Simulation summary

We ran r²SCAN on La5LuSb6 in C2/m and found that its density is 6.494 g/cm³, its mean distance to the nearest neighbour is 3.189 Å, its lattice constant a is 7.943 Å, its lattice constant b is 13.76 Å, its lattice constant c is 7.945 Å and its β of the conventional cell is 109.5 °.
When Fe3CoNi2 in C2/m, monoclinic is calculated with GGA-PBEsol, the density is 8.839 g/cm³, the mean distance to the nearest neighbour is 2.464 Å, the lattice constant a is 7.770 Å, the lattice constant b is 3.531 Å, the lattice constant c is 4.940 Å and the β of the conventional cell is 107.6 °.
We ran GGA-PBEsol on Ba2OsP2 in I4/mmm, tetragonal and found that its density is 5.999 g/cm³, its mean distance to the nearest neighbour is 2.596 Å, its lattice constant a is 4.523 Å, its lattice constant c is 14.26 Å and its mean distance from the P site to its first shell of neighbours is 2.207 Å.
We ran r2SCAN+rVV10 on WTaTe4 in Cmm2, orthorhombic and found that its density is 8.971 g/cm³, its mean distance to the nearest neighbour is 2.740 Å, its lattice constant a is 3.637 Å, its lattice constant b is 14.27 Å, its lattice constant c is 6.242 Å and its mean distance from the Ta site to its 6 nearest neighbours is 2.785 Å.
We ran r²SCAN on Ti3NbRu3Co in P4mm and found that its density is 8.569 g/cm³, its mean distance to the nearest neighbour is 2.644 Å, its lattice constant a is 3.065 Å, its lattice constant c is 12.35 Å and its mean distance from the Nb site to its 14 nearest neighbours is 2.864 Å.
We ran rev-vdW-DF2 on CoGe2F6 in P-1, triclinic and found that its density is 3.784 g/cm³, its mean distance to the nearest neighbour is 1.915 Å, its lattice constant a is 4.973 Å, its lattice constant b is 5.002 Å, its lattice constant c is 6.072 Å and its mean distance from the Co site to its 4 nearest neighbours is 2.044 Å.
We ran r²SCAN on Mo4Co2NiPt in Pmm2, orthorhombic and found that its density is 11.71 g/cm³, its mean distance to the nearest neighbour is 2.609 Å, its lattice constant a is 2.659 Å, its lattice constant b is 4.293 Å, its lattice constant c is 18.77 Å and its mean distance from the Pt site to its 12 nearest neighbours is 2.703 Å.
When Na2AgCl in Cmcm, orthorhombic is calculated with GGA-PBEsol, the density is 3.284 g/cm³, the mean distance to the nearest neighbour is 2.743 Å, the lattice constant a is 3.947 Å, the lattice constant b is 23.36 Å, the lattice constant c is 4.152 Å and the mean distance from the Na site to its first shell of neighbours is 2.960 Å.
When VAu2 in Immm is calculated with GGA-PBEsol (remark: not the ground state), the density is 15.48 g/cm³, the mean distance to the nearest neighbour is 2.748 Å, the lattice constant a is 3.183 Å, the lattice constant b is 3.559 Å, the lattice constant c is 8.424 Å and the mean distance from the Au site to its 12 nearest neighbours is 2.848 Å.
We ran GGA-PBEsol on ZrNi4Sb in F-43m, cubic (-1.2% biaxial strain in the (001) plane) and found that its density is 9.326 g/cm³, its mean distance to the nearest neighbour is 2.529 Å, its shortest distance from Sb to its first shell of neighbours is 2.811 Å, its longest distance from Sb to its first shell of neighbours is 2.959 Å and its strain normal to the (001) plane is 1.683 %.
We ran r²SCAN on Nb3Si5C8 in P3m1, trigonal and found that its density is 4.527 g/cm³, its mean distance to the nearest neighbour is 1.936 Å, its lattice constant a is 3.173 Å, its lattice constant c is 21.68 Å and its mean distance from the Nb site to its 4 nearest neighbours is 2.078 Å.
We ran GGA-PBEsol on NaRuO3 in P2_1/c, monoclinic and found that its density is 3.266 g/cm³, its mean distance to the nearest neighbour is 1.881 Å, its lattice constant a is 6.258 Å, its lattice constant b is 5.513 Å, its lattice constant c is 11.22 Å and its β of the conventional cell is 115.4 °.
We ran GGA-PBEsol on BaVO3 in Pm-3m, cubic and found that its density is 6.537 g/cm³, its mean distance to the nearest neighbour is 2.120 Å, its lattice constant a is 3.915 Å and its mean distance from the Ba site to its 12 nearest neighbours is 2.768 Å. Experiment gives it a = 3.943 Å (295 K, Rietveld analysis of diffraction data).
When Ga2Al5As4Bi3 in R3m, rhombohedral is calculated with r²SCAN, the density is 5.356 g/cm³, the mean distance to the nearest neighbour is 2.530 Å, the lattice constant a is 4.214 Å, the lattice constant c is 72.63 Å and the mean distance from the As site to its 4 nearest neighbours is 2.522 Å.
When Ti3Sn2S3Se7 in P3m1 is calculated with r2SCAN+rVV10, the density is 4.927 g/cm³, the mean distance to the nearest neighbour is 2.566 Å, the lattice constant a is 3.639 Å, the lattice constant c is 30.27 Å and the mean distance from the Ti site to its 6 nearest neighbours is 2.525 Å.
We ran r²SCAN on Hf4Ni3Au in Pm, monoclinic and found that its density is 13.24 g/cm³, its mean distance to the nearest neighbour is 2.659 Å, its lattice constant a is 5.356 Å, its lattice constant b is 4.115 Å, its lattice constant c is 6.622 Å and its β of the conventional cell is 110.9 °.
We ran r²SCAN on LiAu4 in Immm, orthorhombic and found that its density is 15.69 g/cm³, its mean distance to the nearest neighbour is 2.775 Å, its lattice constant a is 2.795 Å, its lattice constant b is 4.162 Å, its lattice constant c is 14.47 Å and its mean distance from the Li site to its 12 nearest neighbours is 2.846 Å.
When Cd2GeSe4 in I-4, tetragonal is calculated with r²SCAN, the density is 5.350 g/cm³, the mean distance to the nearest neighbour is 2.463 Å, the lattice constant a is 5.754 Å, the lattice constant c is 11.50 Å and the shortest distance from Cd to another atom is 2.664 Å.
When VFeCoGa in P4_2/mmc, tetragonal is calculated with r²SCAN, the density is 8.474 g/cm³ and the mean distance to the nearest neighbour is 2.465 Å.
When BaYCu2Ga2 in P-3m1, trigonal is calculated with r²SCAN, the density is 5.975 g/cm³, the mean distance to the nearest neighbour is 2.816 Å, the lattice constant a is 4.493 Å, the lattice constant c is 7.832 Å and the mean distance from the Ga site to its 3 nearest neighbours is 2.595 Å.
We ran GGA-PBEsol on Ni7Sb in Fm-3m, cubic and found that its density is 9.671 g/cm³, its mean distance to the nearest neighbour is 2.529 Å, its lattice constant a is 7.152 Å and its mean distance from the Sb site to its 12 nearest neighbours is 2.529 Å.
When Ba2IrAuCd4 in Amm2 is calculated with GGA-PBEsol, the density is 9.108 g/cm³, the mean distance to the nearest neighbour is 2.884 Å, the lattice constant a is 8.189 Å, the lattice constant b is 4.509 Å, the lattice constant c is 11.00 Å and the mean distance from the Au site to its 6 nearest neighbours is 2.902 Å.
We ran GGA-PBEsol on VNi7 in I4/mmm and found that its density is 9.094 g/cm³, its mean distance to the nearest neighbour is 2.447 Å, its lattice constant a is 3.493 Å, its lattice constant c is 13.82 Å and its mean distance from the Ni site to its 12 nearest neighbours is 2.462 Å.
We ran GGA-PBEsol on MnNiGa in P6_3/mmc, hexagonal and found that its density is 8.359 g/cm³, its mean distance to the nearest neighbour is 2.413 Å, its lattice constant a is 4.067 Å, its lattice constant c is 5.086 Å and its mean distance from the Ga site to its 11 nearest neighbours is 2.559 Å.
We ran r²SCAN on AgCdSbS4 in P1, triclinic and found that its density is 4.270 g/cm³, its mean distance to the nearest neighbour is 2.398 Å, its lattice constant a is 6.621 Å, its lattice constant b is 6.731 Å and its lattice constant c is 12.90 Å.
When K2TaNbO6 in R3m, rhombohedral is calculated with r²SCAN, the density is 5.792 g/cm³, the mean distance to the nearest neighbour is 2.091 Å, the lattice constant a is 5.660 Å, the lattice constant c is 13.89 Å and the mean distance from the K site to its 6 nearest neighbours is 2.802 Å.
We ran r²SCAN on Zr2Pd2InP in I-42d, tetragonal and found that its density is 7.544 g/cm³, its mean distance to the nearest neighbour is 2.646 Å, its lattice constant a is 6.171 Å, its lattice constant c is 12.51 Å and its mean distance from the P site to its 4 nearest neighbours is 2.613 Å.
When Y6In2N in Fm-3m, cubic is calculated with GGA-PBEsol, the density is 5.861 g/cm³, the mean distance to the nearest neighbour is 2.575 Å, the lattice constant a is 9.585 Å and the mean distance from the Y site to its first shell of neighbours is 2.342 Å.
We ran GGA-PBEsol on Ti3VRh4 in I4/mmm, tetragonal and found that its density is 8.886 g/cm³, its mean distance to the nearest neighbour is 2.660 Å, its lattice constant a is 5.739 Å, its lattice constant c is 6.879 Å and its mean distance from the Ti site to its 12 nearest neighbours is 2.730 Å.
We ran GGA-PBEsol on Li2In2Te3S in C2, monoclinic and found that its density is 4.624 g/cm³, its mean distance to the nearest neighbour is 2.557 Å, its lattice constant a is 13.50 Å, its lattice constant b is 6.325 Å, its lattice constant c is 6.144 Å and its β of the conventional cell is 115.7 °.
When Y3Cu3AlIn2 in Amm2 (Amm2 order with 33% unlike pairs) is calculated with r²SCAN, the density is 6.482 g/cm³, the mean distance to the nearest neighbour is 2.764 Å, the lattice constant a is 7.847 Å, the lattice constant b is 12.66 Å and the lattice constant c is 7.364 Å.
We ran r²SCAN on Ga3In4As4Sb3 in R3m, rhombohedral and found that its density is 5.519 g/cm³, its mean distance to the nearest neighbour is 2.567 Å, its lattice constant a is 4.329 Å, its lattice constant c is 74.17 Å and its mean distance from the In site to its 4 nearest neighbours is 2.685 Å.